Computed values

According to r2SCAN with independent particles and HSE06's gap, monoclinic MoO2Cl2 (molybdenum dichloride dioxide) (Cc, monoclinic) has a Abbe number of 10.0, a spread of the onset of absorption between polarisations of 0.12 eV, an electronic permittivity by independent particles of 4.50, a limiting solar efficiency of a film 500 nm thick of 1.5 % and an absorption coefficient at 589 nm of 0.00 per μm.
According to linear response in r2SCAN, orthorhombic Sr2Pt2Au (Immm, orthorhombic) has an electron-phonon coupling λ in r2SCAN of 0.28.
According to the Boltzmann equation for a metal (r2SCAN, scaled by Ziman's formula, with PBEsol's spin-orbit correction), tetragonal LaThAs2 (P4/mmm, tetragonal) (spin-orbit: if heavy) has a phonon-limited resistivity at 77 K by Ziman's formula in r2SCAN, with any correction for spin-orbit coupling of 3.24 μΩ cm.
At the r2SCAN+rVV10 level, monoclinic Rb3SbF6 (P2_1/c, monoclinic) shows a net magnetic moment of 0.0 μB per atom.
At the r2SCAN+rVV10 level, the (100) surface of Li3GaGe2 (Cmcm) shows a surface energy of 0.6 J/m².
According to Boltzmann equation in r2SCAN+U, KCuO2 (Cmcm) (temperature: 300) has a mean lattice thermal conductivity at 300 K by the Boltzmann equation in r2SCAN+U of 6.23 W/(m K), a lattice thermal conductivity in r2SCAN+U at 300 K in the worst direction of 2.08 W/(m K), a ratio of the lattice thermal conductivity in r2SCAN+U at 300 K in the best direction to that in the worst of 6.4, a mean width of the phonons, as a share of their frequency, in r2SCAN+U at 300 K of 2.5 % and a share of the lattice thermal conductivity that is tunnelling between modes at 300 K by the Boltzmann equation in r2SCAN+U of 4.11 %.
At the r²SCAN level, Mo4RuSi3 (I4/mcm) shows a net magnetic moment of 0.1 μB per atom.
According to r²SCAN, hexagonal ThIr3B2 (P6/mmm, hexagonal) has a volume of 14 Å³ per atom. In experiments on it, the volume is 13.84 Å³/atom (diffraction).
At the r2SCAN+D4 level, Pt5AlTe2 (I4/mmm) shows a net magnetic moment of 0.0 μB per atom.
At the r2SCAN+U level, Mg3WO6 (Pc) shows a formation energy of -2.7 eV per atom.
According to strained cells' levels (r2SCAN, without spin-orbit coupling), tetragonal MgGa2SiAs4 (I-42m, tetragonal) has a holes' deformation potential of 1.9 eV.
At the r2SCAN+D4 level, GaGeSe (P-3m1) shows a calculated Kane energy of the transition across the least direct gap of 0.54 eV.